First-principles data

Q: What does DFT-HSE06 give for IrCoAl2 (space group P21)?
A: The net spin moment is 0.50 μ_B/atom.

Q: What does DFT-r2SCAN give for Sb2O5 (space group P21/c) (-0.8% biaxial strain in the (100) plane)?
A: The strain-induced change in total energy is 1.533 meV atom⁻¹ and the average in-plane normal stress (+ tensile, − compressive) is -2.696 GPa.

Task: estimate the LAK result for InGa3AlP5 (space group R3m) (remark: doubtful: it includes the strain energy of another functional's geometry).
Answer: ΔHf -0.56 eV per atom

Task: estimate the DFT-r2SCAN result for Hf2ZrTi2N5 (space group R-3m).
Answer: D(E) averaged from about 0.2 eV below to about 0.2 eV above EF 0.384 states/eV per atom

Task: estimate the DFT-PBEsol result for hexagonal Mg2Ni (-1% biaxial strain in the (11-20) plane).
Answer: unit cell dimension a 5.111 angstrom, unit-cell parameter c 12.94 angstrom, crystallographic density Dx 3.622 g/cm³, mean nearest-neighbour (NN) spacing 2.604 angstrom, d_min(Ni–first shell) 2.555 angstrom and first-shell Ni bond distance (max.) 2.671 angstrom
When unstrained Mg2Ni (P6222) is measured, a = 5.198, c = 13.21 Å (diffraction). When unstrained Mg2Ni (hexagonal, P6222) is measured, the density is 3.43 g/cm³ (calculated from unit cell).

Q: What does DFT-PBEsol give for FeNiB2 (space group Pmc21) (+2.25% biaxial strain in the (001) plane)?
A: The atomic volume is 7.9 A^3/atom.

Task: estimate the MACE-MPA-0 (machine-learned potential) result for Ti3Ta3Al2C4 (space group P3m1).
Answer: ΔHf -0.74 eV per atom

Task: estimate the DFT-PBEsol result for HfSnO4 (space group Cmmm) (on the lattice of HfGeO4).
Answer: calculated band gap Eg 3.35 eV

Task: estimate the PBE0 result for CuAlCr4S8 (space group F-43m).
Answer: calculated band gap Eg 2.23 eV

Task: estimate the rev-vdW-DF2 result for B6N5As (space group R32).
Answer: crystallographic density Dx 2.740 g/cm³, mean nearest-neighbour (NN) spacing 1.514 angstrom, unit cell dimension a 4.622 angstrom, unit-cell parameter c 20.62 angstrom and mean distance between the arsenic site and the 3 closest atoms 1.819 angstrom

Q: What does r²SCAN+rVV10 give for Sb2STe2 (space group R3m) (at 6 GPa)?
A: The calculated minimum direct band gap is 0.201 eV.

Q: What does DFT (LDA) give for GaB2As2Sb (space group P3m1)?
A: The θD from elastic constants is 454.5 K.

Task: estimate the DFT-PBEsol result for Co3Pd (space group C2/m) (+1.5% biaxial strain in the (001) plane).
Answer: first-shell Co bond distance (max.) 2.770 angstrom

Q: What does SCAN give for CaNi2As2 (space group I4/mmm)?
A: The D(E) averaged from about 0.2 eV below to about 0.2 eV above EF is 0.455 states/eV per atom.

Task: estimate the DFT-PBE result for L12 Pd3Au (space group Pm-3m) (-2% biaxial strain in the (110) plane) (remark: without LO-TO splitting).
Answer: highest Γ-point phonon frequency 203 1/cm

Task: estimate the DFT-PBEsol result for Ge4N4OS (space group Cm) (-3% biaxial strain in the (001) plane).
Answer: reciprocal of the direction-averaged inverse hole effective mass 2.275 m_e